Computed values

Experimentally, YTaO4 (C2/c) has a highest zone-centre phonon of 825 cm⁻¹ (powder, Raman at room temperature).
Task: estimate the PET-OMat-S+D3(BJ) (machine-learned potential) result for YTaO4 (yttrium orthotantalate) (C2/m) (remark: without LO-TO splitting).
Answer: highest phonon wavenumber at q = 0 (without LO–TO splitting) 843 1/cm

Task: estimate the r²SCAN+SOC result for YPd2AgGa2 (P-3m1).
Answer: ΔH_f -0.67 eV atom⁻¹

Task: estimate the PBEsol result for LaYGa2Si2 (P-3m1).
Answer: volume 20.4 Å³ per atom

Task: estimate the r²SCAN result for BeCd2Te3 (P3m1) (+2.4% biaxial strain parallel to (0001)).
Answer: perpendicular strain ε_⊥ along the (0001) normal -1.565 %

Q: What does HSE06+D3(BJ) give for IF3 (iodine(III) fluoride) (Cmc2_1) (under an applied pressure of 2 GPa)?
A: The lowest Γ-point phonon frequency excluding acoustic modes (imaginary reported as negative) is 42.00 1/cm.

Q: What does TPSSh give for ZrSiO4 (zirconium(IV) silicate) (I4_1/amd) (+1% biaxial strain parallel to (110))?
A: The computed direct gap E_g,dir is 6.063 eV.

Task: estimate the HSEsol result for Mg3ZnO4 (Pm-3m) (under an applied pressure of 5 GPa).
Answer: computed VBM–CBM gap 4.25 eV

Q: What does PBEsol give for PdAuAgGa (I-4m2)?
A: The lowest Γ-point phonon frequency excluding acoustic modes (imaginary reported as negative) is 75.39 1/cm.

Task: estimate the LDA result for Sc4RuAg3 (P4/mmm).
Answer: volume 17.6 Å³ per atom

Q: What does MACE-MPA-0+D3(BJ) (machine-learned potential) give for In2BP3 (Imm2)?
A: The elastic Debye temperature θ_D is 291.7 K.

Task: estimate the BEEF-vdW result for In2S2Se (Imm2).
Answer: computed direct gap E_g,dir 0.332 eV

Task: estimate the PBEsol result for Ca2Pd3Ga (R-3m).
Answer: computed VBM–CBM gap 0.00 eV

Task: estimate the LDA result for La3ZnCd2 (P4/mmm).
Answer: volume 27.1 Å³ per atom

Task: estimate the SevenNet-l3i5 (machine-learned potential) result for CaLuNO (Pmma).
Answer: lowest Γ-point phonon frequency excluding acoustic modes (imaginary reported as negative) 56.78 1/cm

Q: What does r²SCAN+D3(BJ) give for KLu2NbO6 (C2/m)?
A: The average ε_∞ is 3.926 and the n_∞ (orientational average) is 1.981.

Q: What does r²SCAN+D3(BJ)-ATM give for As3PS6 (P2_1) (remark: doubtful)?
A: The reciprocal of the direction-averaged inverse hole effective mass is 1.232 mₑ.

Task: estimate the LDA result for ZrAgGe2 (P4/nmm).
Answer: volume 17.1 Å³ per atom

Q: What does r²SCAN+D3(BJ)-ATM give for triclinic CaGe2O5 (+2% biaxial strain parallel to (100), zero out-of-plane strain)?
A: The energy relative to the unstrained structure is 10.04 meV per atom and the average in-plane stress (tensile positive) is 6.844 GPa.

Q: What does TASK give for GaAlAsBi (P3m1)?
A: The computed direct gap E_g,dir is 0.355 eV.

Q: What does r²SCAN give for BeZnSi2Sb2P2 (C2)?
A: The incompressibility is 74 GPa.

Q: What does PBEsol give for Si5C (P3m1) (under an applied pressure of 4 GPa) (remark: without LO-TO splitting)?
A: The highest phonon wavenumber at q = 0 (without LO–TO splitting) is 733 1/cm.

Task: estimate the PBEsol result for AuAgCl6 (R-3) (-0.5% biaxial strain in the (0001) plane).
Answer: energy relative to the unstrained structure 0.126 meV per atom and average in-plane stress (tensile positive) -0.073 GPa

Task: estimate the PBEsol result for Fe2CuAl3 (P4/mmm) (-1.5% uniaxial strain along [110]) (remark: without LO-TO splitting).
Answer: highest phonon wavenumber at q = 0 (without LO–TO splitting) 370 1/cm

Q: What does HSE06 give for Cu2GeS3 (Imm2)?
A: The volume is 18.6 Å³ per atom.

Task: estimate the PET-OMAD-S (machine-learned potential) result for Au3AlRh2S6 (C2/m).
Answer: incompressibility 99 GPa

Q: What does LAK give for Mg4Pt2SnGe (P-6m2)?
A: The density of electronic states g(E) within roughly 0.2 eV on either side of the Fermi level is 0.178 states/eV per atom.

Q: What does MACE-MPA-0+D3(BJ) (machine-learned potential) give for Cd3Mg2Se2Te3 (R3m)?
A: The ΔH_f is -0.63 eV atom⁻¹.

Q: What does GFN1-xTB (tight binding) give for Ag7Sn (Fm-3m) (+1% biaxial strain parallel to (111))?
A: The volume is 18.4 Å³ per atom.

Q: What does HSE06 give for Na2LiAg2AuC6 (C2)?
A: The polycrystalline longitudinal elastic wave velocity v_l is 3.881 km/s, the transverse acoustic velocity v_T in polycrystalline form is 2.067 km/s and the elastic Debye temperature θ_D is 251.8 K.

Task: estimate the PBEsol result for TlTeS (P1) (+2.25% biaxial strain parallel to (001)) (remark: doubtful).
Answer: average ε_∞ 16.78 and n_∞ (orientational average) 4.097

Task: estimate the PET-MAD-S 1.6 (machine-learned potential) result for Rh2CdSn3 (Fmmm).
Answer: ΔH_f -0.19 eV atom⁻¹

Q: What does optB86b-vdW give for Be3Cd2Zn2Te7 (R3m)?
A: The volume is 27.7 Å³ per atom.